First-principles data

| crystal | symmetry | case | functional | remark | result | measured |
|---|---|---|---|---|---|---|
| Rb2ZrF6 | P-3m1 | - | r2SCAN+rVV10 | - | volume 17 Å³ per atom | volume = 17.60 Å³/atom (diffraction) |
| LiMn2CuAs2 | P42/nmc | - | r2SCAN meta-GGA | - | density 5.37 g/cm³; cohesive energy 3.41 eV/atom | - |
| Mg2MoTe2Cl4 | P3m1 | - | r2SCAN+rVV10 | - | formation energy -1.6 eV per atom | - |
| NaGeAs | P63mc | - | r2SCAN meta-GGA | - | cooling rate of a hot electron by polar phonons 0.325 eV/ps; time between a hot electron's emissions of polar phonons 37.4 fs; mass of a hot electron 0.276 mₑ; cooling rate of a hot hole by polar phonons 0.422 eV/ps; time between a hot hole's emissions of polar phonons 26.9 fs; mass of a hot hole 0.465 mₑ | - |
| TaNb2Te2 | I4/mmm | - | r2SCAN+rVV10, from the Fermi surface | - | mean plasma frequency 4.11 eV | - |
| RbAc2CuTeSe3 | Cmcm | temperature: 300 | Boltzmann equation in PET-MAD, on a structure that the potential relaxed and DFT didn't | - | share of the lattice thermal conductivity that is tunnelling between modes at 300 K by the Boltzmann equation in a learned potential 15 %; share of the heat-carrying phonons' scattering that is by four-phonon collisions at 300 K by the Boltzmann equation in a learned potential 16 %; free path beyond which half of the heat is carried at 300 K by the Boltzmann equation in a learned potential 14.8 nm | - |
| ZrTiS6 | Pm | - | r2SCAN+rVV10 | without LO-TO splitting | highest zone-center phonon 573 cm⁻¹ | - |
| Tl2CdSiSe4 | I-42m | - | r2SCAN+rVV10 | - | static dielectric constant 21 | - |
| Cs2NiSb2 | Cmcm | temperature: 300 | r2SCAN+rVV10 | - | lattice thermal conductivity in its best direction at 300 K by the Boltzmann equation in r2SCAN 0.61 W/(m K); mean lattice thermal conductivity with one isotope of each element at 300 K by the Boltzmann equation in r2SCAN 0.44 W/(m K); share of the heat-carrying phonons' scattering that is by four-phonon collisions at 300 K by the Boltzmann equation in r2SCAN 26 %; free path beyond which half of the heat is carried at 300 K by the Boltzmann equation in r2SCAN 3.9 nm | - |
| Cu2HgSiSe4 | I-42m | - | r2SCAN meta-GGA | - | magnetic moment 0.0 μB per atom | - |
| Ba2TiTaS6 | P-3m1 | element: Ti | PBEsol+U+V (U and V by linear response) | - | largest moment of an atom by PBEsol+U+V 0.00 μB | - |
| SrCa2Bi2 | P-3m1 | - | HSE06 hybrid DFT | - | calculated band gap 1.4 eV | - |
| NaCuS | P63/mmc | - | r2SCAN+rVV10 | - | formation energy -0.8 eV per atom | - |
| 2H-cadmium diiodide | - | - | r2SCAN meta-GGA | - | electronic permittivity 4.85 | CdI2 (phase not stated): electronic permittivity = 4.3 (along c, infrared reflectivity) |
| NiSnS2Br2 | R-3m | - | r2SCAN+rVV10 | - | volume 23 Å³ per atom | - |
| LiGaH4 | I41/amd | - | r2SCAN+rVV10 | - | magnetic moment 0.0 μB per atom | - |